{"compound": "Rb3BiO4", "space_group": "P-421c", "method": "GGA-PBE", "net magnetic moment μ [μ_B/atom]": 0.0}
{"compound": "Eu1 F5 Li1 Mg1", "space_group": "Amm2", "method": "r²SCAN", "calculated smallest valence-to-conduction band separation at the same k-point [eV]": 1.37}
{"compound": "Zr5Sn3Si", "space_group": "P63/mcm", "method": "r²SCAN", "exothermicity of the H2 uptake reaction [eV per molecule]": 0.68, "relative mass taken up as H2 in the first step [%]": 0.60}
{"compound": "Si5 Th3", "space_group": "P-62m", "method": "GGA-PBE", "density [g/cm³]": 8.03, "signed distance to the hull of all other phases (positive above) [meV per atom]": -5, "energy of cohesion [eV per atom]": 5.85, "density of states at the Fermi level [per eV per atom]": 0.59, "experiment": "Si5 Th3 (hexagonal, P6/mmm): density 7.91 g/cm³ (theoretical (X-ray) density)"}
{"compound": "Ba3 Fe1 S5", "space_group": "I4/mcm", "method": "r²SCAN+rVV10", "net magnetic moment μ [μ_B/atom]": 0.4}
{"compound": "KNi2F6", "space_group": "Fm-3m", "method": "PBE+U", "density [g/cm³]": 3.60, "density of states at the Fermi level [per eV per atom]": 0.17}
{"compound": "Al2 Ti1", "space_group": "P6_3/mmc", "method": "r²SCAN", "density [g/cm³]": 3.57, "signed distance to the hull of all other phases (positive above) [meV per atom]": 78, "energy of cohesion [eV per atom]": 4.35, "density of states at the Fermi level [per eV per atom]": 0.27, "experiment": "Al2 Ti1 (I41/amd): density 3.512 g/cm³ (X-ray density)"}
{"compound": "Ca2Y2S5", "space_group": "Cmcm", "method": "r²SCAN+rVV10", "heat of formation [eV per atom]": -2.4}
{"compound": "Eu1 H1 Rh1 Si1", "space_group": "P4/nmm", "method": "r²SCAN", "net magnetic moment μ [μ_B/atom]": 1.7}
{"compound": "Ba1 Cd1 Cs2 Sb2", "space_group": "Pmc2_1", "method": "r²SCAN+rVV10", "density [g/cm³]": 5.39, "signed distance to the hull of all other phases (positive above) [meV per atom]": -6, "energy of cohesion [eV per atom]": 2.58}
{"compound": "Al3 Pt2", "space_group": "P6_3/mmc", "method": "r²SCAN", "heat of formation [eV per atom]": -0.9, "experiment": "Al3 Pt2 (P-3m1): formation enthalpy -475 kJ/mol (quoted from the de Boer and Pretorius compilations)"}
{"compound": "O3 Sn1 Ti1", "space_group": "R-3", "method": "r²SCAN", "calculated bandgap energy [eV]": 1.5, "experiment": "band gap 1.82 eV (powder, diffuse reflectance)"}
{"compound": "Cu1 Mn2 Rb1 Sb2", "space_group": "P4/nmm", "method": "r²SCAN", "calculated bandgap energy [eV]": 0.1}
{"compound": "MgIn2Te4", "space_group": "I-4", "method": "r²SCAN", "ε∞ (r2SCAN)": 7.54}
{"compound": "Ca3 S4 Sr1", "space_group": "Pm-3m", "method": "r²SCAN+rVV10", "density [g/cm³]": 2.90, "signed distance to the hull of all other phases (positive above) [meV per atom]": 26, "energy of cohesion [eV per atom]": 5.07}
{"compound": "Ga1 H1 Mg1 Ni2", "space_group": "P4/mmm", "method": "DFT-LDA", "net magnetic moment μ [μ_B/atom]": 0.0}
{"compound": "Al1 Br6 K1 Pd1", "space_group": "P-1", "method": "r²SCAN+rVV10", "net magnetic moment μ [μ_B/atom]": 0.0}
{"compound": "B3 Co1 Mo1", "space_group": "Cmcm", "method": "r²SCAN", "heat of formation [eV per atom]": -0.3}
{"compound": "KH3CO", "space_group": "P21/m", "method": "r²SCAN", "density [g/cm³]": 1.76, "signed distance to the hull of all other phases (positive above) [meV per atom]": 123, "energy of cohesion [eV per atom]": 3.76}
{"compound": "Al2 Ga2 Sr3", "space_group": "Immm", "method": "r²SCAN", "V/N [Å^3/atom]": 30}
{"compound": "Cl1 Te1 Y1", "space_group": "P4/nmm", "method": "r²SCAN+rVV10", "heat of formation [eV per atom]": -2.1}
{"compound": "sodium metaborate", "space_group": "Cmc2_1", "method": "HSE", "V/N [Å^3/atom]": 13, "experiment": "NaBO2 (R-3c): volume 11.08 Å³/atom (diffraction)"}
{"compound": "RbHfOF3", "space_group": "P21/m", "method": "r²SCAN", "V/N [Å^3/atom]": 13}
{"compound": "Na1 Sn2 Tl1", "space_group": "I4/mmm", "method": "r²SCAN", "heat of formation [eV per atom]": -0.1}